First-principles data

alpha-Ti by GGA-PBEsol => lowest zone-center optical phonon frequency (negative if imaginary) 128.5 cm^-1
HfBaS3 in P3m1 by WC => electron band mass 0.80 m₀
Pt in Fm-3m by RPBE => density of electronic states g(E) within roughly 0.2 eV on either side of the Fermi level 1.944 states/eV per atom, average Fermi velocity 3.945 10⁵ m/s, shear modulus (VRH average) 50.72 GPa, isotropic Young's modulus in the Voigt–Reuss–Hill (VRH) scheme 141.7 GPa, c11 280.7 GPa, c12 201.8 GPa; vs experiment: shear modulus = 63 GPa, Young's modulus = 168 GPa (293 K), C11 = 347 GPa (cubic, single crystal, 298 K), C12 = 251 GPa (fcc)
Tl3GeF7 in P4/mbm, -0.8% biaxial strain in the (001) plane by GGA-PBEsol => electron band mass 0.50 m₀
MoSSe, 2D form, +4.8% biaxial strain in its plane by revPBE (remark: without LO-TO splitting) => top zone-centre optical mode 397 cm^-1
Hg4CsAs3 in P4/mmm, on the lattice of CsCd4As3 by GGA-PBE => mean NN distance 2.925 Å, average nearest-neighbor distance at the 4-coordinate Hg site 2.848 Å
ordered Ta0.75Nb0.25Ru in I4/mmm, +2.4% uniaxial strain along [001] by GGA-PBE => atomic volume 16.2 Å³ per atom
NiSi in Fm-3m by GGA-PBEsol => heat of formation -0.04 eV atom⁻¹; vs experiment: NiSi (Pnma): formation enthalpy = -85.9 kJ/mol
ordered NiGe0.5Si0.5 in P2_1/m, at 2 GPa by GGA-PBE => d_max from Ni to its first coordination shell 2.857 Å, volumetric change -1.309 %
Nb4CN3 in P3m1, -2.25% biaxial strain in the (0001) plane, other dimensions held by GGA-PBE => mean NN distance 1.983 Å, shortest bond length from Nb to its first coordination sphere 1.957 Å, d_max from Nb to its first coordination shell 2.096 Å
WBa3O6 in R-3, +1.6% biaxial strain in the (0001) plane by r²SCAN => energy difference ΔE with respect to the unstrained lattice 3.003 meV atom⁻¹, average in-plane stress (tensile positive) 1.748 GPa
SnSSe in Cc, -1.6% uniaxial strain along [010] by GGA-PBEsol => atomic volume 28.6 Å³ per atom
Ba8NBi4F in C2/m, +1% uniaxial strain along [001] by AM05 => energy difference ΔE with respect to the unstrained lattice 0.653 meV atom⁻¹, uniaxial stress (+ tensile, − compressive) 0.543 GPa
PbHgSe2 in P3m1 by GGA-PBEsol => electron band mass 0.16 m₀
NbTi3O8 in C2/m by GGA-PBE (remark: doubtful) => density of electronic states g(E) within roughly 0.4 eV on either side of the Fermi level 0.357 states/eV per atom
alpha-MgCl2 by r²SCAN => calculated band gap 6.44 eV; vs experiment: band gap = 7.5 eV (estimated from Cl K X-ray emission and absorption spectra)